PET-OMAD-S (machine-learned potential) gives MgCdSSe [P3m1] (P = 3 GPa) a V/N of 24.1 Å^3/atom.
DFT (r2SCAN) predicts that L12 Ni₃Sn [Pm-3m] has a V/N of 12.5 Å^3/atom. In experiments on it, the volume is 13.03 Å³/atom (diffraction).